When the (11-20) surface of TiSiC2 [P3m1] (6.5 Å film) is calculated with PET-OMAD-S (machine-learned potential), the surface energy σ is 2.0 J/m².

We ran GGA-PBE on a Se-for-N substitution (site 8 of 8) in ordered Ge₀.₅Si₂.₅N₄ [Pm, #6] (1 of 16 replaced) and found that its total spin moment per cell is 1 Bohr magnetons and its maximum site-projected spin moment is 0.090 Bohr magnetons.

When TaNb5N10 [Cm] is calculated with GGA-PBE, the electron effective mass is 0.39 m₀.

When a PdNiSi₂(001) slab [P2₁, #4] (thickness t = 4.6 Å) is calculated with GGA-PBE, the DOS within ~0.2 eV of EF is 0.389 states/eV per atom.

In the lab, HfSiO4 (I41/amd) shows a formation enthalpy of -2050 kJ/mol (powder, 298 K, drop solution calorimetry). When HfSiO₄ [P6₃mc, #186] is calculated with revTPSS, the formation energy is -3.0 eV/atom.

When a NbMn(010) slab [Cmmm, #65] (thickness t = 4.5 Å) is calculated with GGA-PBE, the surface energy σ is 2.0 J/m².

We ran rigid-ion Morse (force field) on Ba₂SiGeO₆ [P2₁, #4] and found that its Voigt–Reuss–Hill shear modulus is 18.78 GPa, its Hill Young's modulus EH is 48.12 GPa, its maximum zone-centre vibrational frequency of the computational cell is 954.3 cm-1, its mixing enthalpy with respect to P212121 BaGeO₃ and P212121 BaSiO₃ is 2.663 meV atom⁻¹, its VRH Poisson's ratio is 0.281 and its polycrystalline P-wave velocity is 3.667 km s⁻¹.

When a TaWGe₂Si₂(010) slab [Amm2, #38] (thickness t = 4.6 Å) is calculated with GGA-PBE, the WF is 4.5 eV.

We ran PET-OMat-S (machine-learned potential) on a neutral Nb-on-Mo antisite defect in TiNb₂MoN₄ [P3m1, #156] (32-atom supercell, referenced to the pure elements) and found that its formation enthalpy is -1.4 eV.

When the (11-20) surface of Mg2PCl [P3m1] (5.9 Å film) is calculated with HSE06@PBE, the theoretical energy gap is 1.9 eV.

When a neutral vacant N site in anti-NiAs-type NbN (36-atom supercell) is calculated with r2SCAN meta-GGA, the DOS within ~0.4 eV of EF is 0.250 states/eV per atom.

When NbOBrI [C2, #5] is calculated with r²SCAN+rVV10, the theoretical energy gap is 1.1 eV.

We ran r²SCAN+rVV10 on a 2D slab of Sb₂S₂BrI [Pmn2₁, #31] (1L) (remark: doubtful: it includes the strain energy of another functional's geometry) and found that its formation energy is -0.5 eV/atom.

We ran RPBE on the (11-20) surface of NaMoO2 [R-3m] (7.1 Å film) (remark: doubtful: it includes the strain energy of another functional's geometry) and found that its surface energy σ is 0.8 J/m².

When the (010) surface of HfTiS4 [Pc] (11.9 Å film) is calculated with GGA-PBE, the electron affinity (EA) is 5.5 eV.

When a neutral vacant P site (site 4 of 5) in B₆P₅As [Cm, #8] (36-atom supercell, referenced to the pure elements) is calculated with WC (remark: doubtful: it includes the strain energy of another functional's geometry), the formation enthalpy is 5.9 eV.

We ran DFT-LDA on a Ta-for-Mo substitution (site 4 of 4) in ordered MoS₁.₂₅Te₀.₇₅ [P3m1, #156] (1 of 16 replaced) and found that its theoretical gap between the highest occupied and lowest unoccupied levels is 0.000 eV.

When Fe₃Co₂Ni [Cmmm, #65] is calculated with GGA-PBE, the cell length a is 3.891 angstrom, the cell parameter along the b axis is 11.68 angstrom and the lattice parameter c is 3.030 angstrom.

We ran optB88-vdW on In substituting for Ge in CaHgGeSe3 [P-6] (1 in 6) (remark: doubtful: it includes the strain energy of another functional's geometry) and found that its substitutional energy is -0.6 eV.

We ran revTPSS on an As-for-Sn substitution in NbSnS₂ [P6₃/mmc, #194] (1 of 8 replaced) (remark: doubtful: it includes the strain energy of another functional's geometry) and found that its substitutional energy is 0.7 eV.

When TiPtSi [F4̄3m, #216] is calculated with GGA-PBE, the cell volume per atom is 17 Å3/atom.

Experimentally, WTe2 (Pmn21) has a = 3.496, b = 6.282, c = 14.073 Å (orthorhombic Td, earlier experimental lattice parameter, on the paper's own axes) and a density of 9.43 g/cm³. We ran PBE+D3(BJ) on Td-WTe₂ and found that its cell length a is 3.489 angstrom, its cell parameter along the b axis is 6.268 angstrom, its lattice parameter c is 13.56 angstrom, its mass per unit volume is 9.831 g/cm^3, its average nearest-neighbor distance ⟨dNN⟩ is 2.747 angstrom and its mean layer spacing is 6.782 angstrom.

When a 2D slab of In₆Se₅S [Cm, #8] (1L) is calculated with PBE+D3(BJ), the average nearest-neighbor distance ⟨dNN⟩ is 2.625 angstrom, the out-of-plane distance between the outermost atoms is 5.433 angstrom, the cell length a is 3.992 angstrom and the cell parameter along the b axis is 20.70 angstrom.

We ran PET-OMat-S (machine-learned potential) on TiTaAl₄ [P2/m, #10] and found that its cell volume per atom is 16 Å3/atom.

When a thin film exposing the (101̄0) face of CdSe (roughly 8 angstroms thick) is calculated with HSE06 hybrid DFT, the electron affinity (EA) is 4.1 eV.

We ran r2SCAN meta-GGA on ScVSi4 [F222] and found that its DOS within ~0.2 eV of EF is 0.394 states/eV per atom.

When a 2D slab of CdCl2-type CoCl₂ (4 layers thick) is calculated with PBEsol0, the IP is 8.6 eV.

When a neutral Si vacancy in alpha-cristobalite SiO2 [P43212] (24-atom cell) is calculated with DFT-LDA, the average outward relaxation of the first-neighbor shell around the defect is -0.256 angstrom and the maximum displacement of a host atom from its unrelaxed position is 0.610 angstrom.

When a SrAl₂Si₂(112̄0) slab [P3̄m1, #164] (thickness t = 6.3 Å) is calculated with GGA-PBEsol, the DOS within ~0.2 eV of EF is 0.266 states/eV per atom.

When ZrOSe [P4/nmm, #129] is calculated with PET-OMat-S (machine-learned potential), the cell volume per atom is 15 Å3/atom.

When a CoNi₂Al₃(100) slab [Cmmm, #65] (thickness t = 4.0 Å) is calculated with GGA-PBEsol, the surface energy σ is 2.0 J/m².

We ran PET-OMat-S+D3(BJ) (machine-learned potential) on a 2D slab of Bi₂Te₃ [R3̄m, #166] (3 layers thick) and found that its energy of cleavage is 0.4 J/m².